[HSE06] monoclinic NiCu2SiO5 (001) surface (space group C2/m, no. 12), terminated by Cu over 2 O, from the bulk band edges: ionization potential = 6.72 eV
[r2SCAN+rVV10] hexagonal CdS (11-20) surface, terminated by CdS over CdS, from the bulk band edges: ionization potential = 6.28 eV [measured: CdS (P63mc): ionisation energy 7.26 eV (photoemission)]